{"formula": "ordered Si0.5Ge0.5", "sg": "I-4m2, #119", "xc": "PET-OMat-S (machine-learned potential)", "mean atomic volume [Å3/atom]": 17.4}
{"formula": "Ga3N2As", "sg": "I-4m2, #119", "xc": "r2SCAN-L", "mean atomic volume [Å3/atom]": 14.8}
{"formula": "Mg2Ti4CN", "sg": "P-3m1, #164", "case": "uniaxial strain ε = -2% along [0001]", "xc": "DFT (r2SCAN)", "mean atomic volume [Å3/atom]": 14.8}
{"formula": "Sr2VPtO6", "sg": "Fm-3m, #225", "xc": "DFT (PBEsol)", "mean atomic volume [Å3/atom]": 12.0}
{"formula": "Zr5CdPb3", "sg": "P63/mcm", "xc": "MACE-MPA-0 (machine-learned potential)", "mean atomic volume [Å3/atom]": 23.1}
{"formula": "Nb4B2TiSe", "sg": "P-6m2, #187", "xc": "MACE-MPA-0 (machine-learned potential)", "mean atomic volume [Å3/atom]": 15.2}
{"formula": "C18H10Cl2O2S2", "sg": "P-1, #2", "experiment": "volume = 11.20 Å³/atom (130 K, diffraction)", "xc": "HSE06+D3", "mean atomic volume [Å3/atom]": 11.5}
{"formula": "Ba2MnP2O8", "sg": "C2/m", "case": "+1.6% biaxial strain in the (001) plane", "experiment": "unstrained Ba2MnP2O8 (P21/c): volume = 14.89 Å³/atom (diffraction)", "xc": "hybrid DFT (HSE06)", "mean atomic volume [Å3/atom]": 16.9}